Simulation summary

PBE0@PBE predicts that MgZnO2 (Pmn21) (on the lattice of CdZnO2) has a theoretical direct gap E_g,dir of 3.663 eV. In the lab, MgZnO2 (alloy, P63mc) shows a band gap of 4.5 eV (film).

SCAN gives orthorhombic VTiSi2 (Pmmm) an electronic density of states near the Fermi level (within about 0.2 eV) of 0.604 states/eV per atom and a mean Fermi speed of 4.320 10⁵ m/s.

HSE06 predicts that 1T-SnSe2 has a theoretical band gap of 0.8 eV. Experiment gives it a band gap of 1.02 eV.

HSE06@PBE predicts that tetragonal W3MoO12 (P4) (under biaxial strain of -1.5% in the (001) plane, other dimensions fixed) has a theoretical direct gap E_g,dir of 2.496 eV.

PBEsol predicts that tetragonal SnPbS2 (P4/mmm) (under +4.5% shear between [110] and [001]) has an E_strain of 2.986 meV/atom and a τ of 0.860 GPa.

PW91 gives trigonal SnSi2C3 (P3m1) a lowest zone-centre optic mode frequency (negative when imaginary) of 134.5 1/cm.

PBE predicts that trigonal BaZnO2 (P3_121) (-0.75% biaxial strain parallel to (0001)) has a strain perpendicular to the (0001) plane of 0.781 %.

PBE predicts that cubic TaNiSi (F-43m) has an average volume per atom of 15 A^3/atom.